Calculated properties

HSE06 run on Zr6AlO [R-3], neutral O vacancy, 32-atom cell, from the pure elements (remark: doubtful: it includes the strain energy of another functional's geometry) finished: formation energy = 5.78 eV
r²SCAN run on NiAs-type AlAs [P63/mmc], Cd substituting for Al, 1 in 24 finished: density of states within about 0.4 eV of the Fermi level = 0.237 states/eV per atom
vdW-DF-cx run on Sc4TiAs5 [I4/m], (110) surface, 11.9 Å film finished: work function = 3.92 eV
BEEF-vdW run on Mn3NbHf2 [P4/mmm, no. 123] finished: density of states within about 0.4 eV of the Fermi level = 1.053 states/eV per atom, spin polarisation near the Fermi level = -37.33 %, largest spin moment on one atom = 0.755 μB
PBEsol+D3 run on Ga6P3As2Sb [Pm, no. 6], neutral Ga vacancy defect (site 1 of 6), 24-atom cell, from the pure elements (remark: doubtful: it includes the strain energy of another functional's geometry) finished: formation energy = 3.66 eV
PET-MAD-S 1.6 (machine-learned potential) run on GaAu [Pnma, no. 62] finished: volume = 17.8 Å³ per atom [experimental value: volume 17.14 Å³/atom (diffraction)]
PBEsol run on FeSrN2 [P21/c, no. 14] finished: volume = 13.9 Å³ per atom
PBEsol run on Hf4ZrSTe9, sheet finished: calculated gap between filled and empty levels = 0.000 eV